Simulation summary

With PBEsol+D3(BJ), we obtain for the (11-20) surface of ZnSiN2 (zinc silicon nitride) (P3m1, trigonal) (7.6-Å-thick slab) an IP of 5.23 eV.

With MS2, we obtain for the (11-20) surface of MgCdSSe (P3m1) (8.3 Å film) an IP of 6.19 eV.

With DFT (PBE), we obtain for a free-standing 2D crystal of Ga4In4Se5S3 (remark: doubtful) an IP of 6.01 eV.

With DFT (PBEsol), we obtain for a cubic dicalcium silicide(1 1 1) slab (12.4-Å-thick slab) an IP of 2.87 eV.

Calculations on a free-standing 2D crystal of ordered MoSe0.5S1.5 (Cm, monoclinic) (1-layer) with PBE+D3(BJ) yield an IP of 5.71 eV.

Calculations on the (1 0 0) surface of stishovite (silica) (6.3-Å-thick slab) with AM05 yield an IP of 8.66 eV. Experimentally, SiO2 (amorphous) has an ionisation energy of 9.4 eV.

With DFT (PBEsol), we obtain for a free-standing 2D crystal of ZrHfS2Se2 an IP of 5.72 eV.

Calculations on a free-standing 2D crystal of Al6Te3Se2S with r2SCAN meta-GGA (remark: doubtful) yield an IP of 5.47 eV.

Calculations on a sheet of Ga2TeSe (R3m) (4 layers) with DFT-LDA (remark: doubtful) yield an IP of 4.55 eV.

With DFT (PBEsol), we obtain for the (11-20) surface of Ca2NBr (R-3m) (5.5 Å film) an IP of 2.95 eV.

Calculations on the (1 0 0) surface of lead cadmium selenide PbCdSe2 (Pmn21, orthorhombic) (8.1-Å-thick slab) with HSE06@PBE yield an IP of 5.60 eV.

With SCAN, we obtain for a sheet of WS3 (P4/ncc) (3 layers) an IP of 6.05 eV.

Calculations on a rock-salt lead telluride(0 0 1) slab (19.3-Å-thick slab) with DFT (PBEsol) yield an IP of 4.64 eV. Experimentally, PbTe (Fm-3m) has an ionisation energy of 5 eV (photoemission threshold).

With DFT (PBE), we obtain for the (1 0 0) surface of indium gallium arsenide In2GaAs3 (Imm2, orthorhombic) (8.5-Å-thick slab) an IP of 4.91 eV.

Calculations on a WZ indium arsenide(10-10) slab (7.5-Å-thick slab) with DFT (PBEsol) yield an IP of 4.93 eV. Experiment gives InAs (F-43m) an ionisation energy of 5.31 eV (photothreshold).

With DFT-LDA, we obtain for a free-standing 2D crystal of ordered In0.5Ga0.5Se (P-3m1, trigonal) (2 ML) an IP of 5.69 eV.

Calculations on the (0 0 1) surface of sodium antimonide NaSb (P21/c, monoclinic) (5.5-Å-thick slab) with DFT-LDA yield an IP of 3.88 eV.

With DFT (PBEsol), we obtain for a free-standing 2D crystal of alpha-germanium selenide (Pnma, orthorhombic) (2 ML) an IP of 4.59 eV. Experiment gives GeSe (orthorhombic (GeS-type, Pnma)) an ionisation energy of 5.47 eV (photoemission).

With r²SCAN+rVV10, we obtain for the (110) surface of zinc-blende BP (F-43m) (20.9 Å film) an IP of 5.69 eV.

Calculations on the (010) surface of Cd3SeTe2 (Imm2) (20.2 Å film) with DFT (PBEsol) yield an IP of 5.30 eV.

Calculations on the (11-20) surface of BaPbH6 (R-3m) (10.9 Å film) with DFT (PBEsol) yield an IP of 4.60 eV.

With RPBE, we obtain for the (0 0 1) surface of tetrarooseveltite (bismuth arsenate) (8.9-Å-thick slab) an IP of 7.18 eV.

Calculations on an alpha-quartz germanium dioxide(0001) slab (P3121, trigonal) (11.6-Å-thick slab) with PBE+D3(BJ) yield an IP of 8.22 eV.

With RPBE, we obtain for the (0001) surface of In2S3 (indium sulfide) (R-3c, rhombohedral) (8.8-Å-thick slab) an IP of 6.78 eV.